First-principles data

* Co2Pt2Ni3 in No. 166, (11-20) face, 3.9 Å film: r2SCAN+rVV10 density of states N(E) averaged over approximately E_F ± 0.2 eV 0.941 states/eV per atom, maximum local spin moment 2.185 Bohr magnetons
* molybdenum trioxide-II, Zn dopant on a Mo site, 25% Zn: B3PW91 (remark: doubtful) calculated widest gap in the density of states around E_F 1.779 eV [measured: undoped MoO3 (orthorhombic layered, Pnma): band gap 3.0 eV]
* AgAs2 in No. 14: HISS+SOC (remark: doubtful) direction-averaged hole mass m_h (harmonic mean) 0.445 m_e
* CrRu3 in No. 44, (100) face, 4.0 Å film: r2SCAN+rVV10 (remark: doubtful: a missing or small moment may come from starting with too little spin, or none) workfunction 4.44 eV
* Li3LaAgAu3 in No. 8: r2SCAN meta-GGA density of states N(E) averaged over approximately E_F ± 0.4 eV 0.374 states/eV per atom
* TiCo4Au in No. 216: r2SCAN-L (remark: doubtful) density of states N(E) averaged over approximately E_F ± 0.4 eV 1.138 states/eV per atom, spin polarization near the Fermi level -61.86 %, maximum local spin moment 1.543 Bohr magnetons
* Ge3C2 in No. 44: SevenNet-0 (machine-learned potential) volume per atom 13.9 Å3/atom
* Ga5NAs4 in Imm2, (100) surface, 3.8 Å film: BEEF-vdW ionization potential 5.73 eV
* SrCaPtAu in F-43m, (110) surface, 5.1 Å film: r2SCAN+rVV10 (remark: doubtful: it includes the strain energy of another functional's geometry) γ_surf 0.71 J/m2
* CrNiMo2B2 in No. 30: GGA-PBEsol density of states N(E) averaged over approximately E_F ± 0.4 eV 0.699 states/eV per atom, alloy formation enthalpy from the P4/nbm parent compounds CrMoB and NiMoB 24.50 meV atom⁻¹
* palladium(II) selenide in No. 131, As dopant on a Se site, 6.25% As: GGA-PBEsol density of states N(E) averaged over approximately E_F ± 0.4 eV 0.504 states/eV per atom
* SnGe5 in No. 36, (110) face, 12.3 Å film, hydrogen-capped: vdW-DF-C09 CBM depth below vacuum 3.52 eV
* La6InSn2 in No. 189, (10-10) face, 7.5 Å film: GGA-PBEsol density of states N(E) averaged over approximately E_F ± 0.2 eV 1.527 states/eV per atom
* HfWRuC in No. 187, neutral W-site vacancy, 32-atom cell, from the pure elements: MACE-MPA-0 (machine-learned potential) formation energy 3.34 eV
* PtTe, thin film exposing the (101) face, about 14 Å thick, with S for the outermost Te: SOGGA (remark: doubtful: the gap is so narrow that the bands may be crossed or inverted) calculated minimum direct band gap 0.531 eV
* Au2BrI in P42cm: PET-OMat-S+D3(BJ) (machine-learned potential) E_form -0.21 eV per atom
* Cd5HgS2Se4 in No. 143, Sb dopant on a S site (next to 3 Cd and 1 Hg), 8.33% Sb: r2SCAN+rVV10 calculated widest gap in the density of states around E_F 0.627 eV, calculated energy gap between occupied and unoccupied states 0.000 eV
* BaGa2Ge2 in No. 139, (100) face, 13.4 Å film: HSE12s (remark: doubtful: it includes the strain energy of another functional's geometry) γ_surf 0.50 J/m2
* LaGeI in No. 164: r2SCAN+D3(BJ) lattice parameter along the a axis 4.388 angstrom, lattice parameter c 11.69 angstrom, crystallographic density D_x 5.768 g/cm^3, average nearest-neighbor distance 3.007 angstrom, mean interlayer distance 11.69 angstrom [measured: a = 4.272, c = 11.835 Å]
* NiCu5Al6 in No. 65, neutral Cu-site vacancy (site 2 of 3), 36-atom cell, from the pure elements: optB86b-vdW (remark: doubtful: it includes the strain energy of another functional's geometry) formation energy -0.06 eV
* InSbS3 in No. 12, two-dimensional crystal, 1 layer: DFT-LDA (remark: doubtful: it includes the strain energy of another functional's geometry) E_form -0.41 eV per atom
* CdZn2O3 in No. 119, (100) face, 9.9 Å film: GGA-PBEsol calculated energy gap 0.60 eV
* Zr2TiS6 in No. 164, neutral Ti-site vacancy, 36-atom cell, from the pure elements: r2SCAN meta-GGA (remark: doubtful: it includes the strain energy of another functional's geometry) formation energy 8.09 eV
* ordered Ga0.75Al0.25P0.75Sb0.25 in No. 25, neutral Ga-site vacancy (site 1 of 3), 32-atom cell, from the pure elements: GGA-PBEsol (remark: doubtful) formation energy 2.09 eV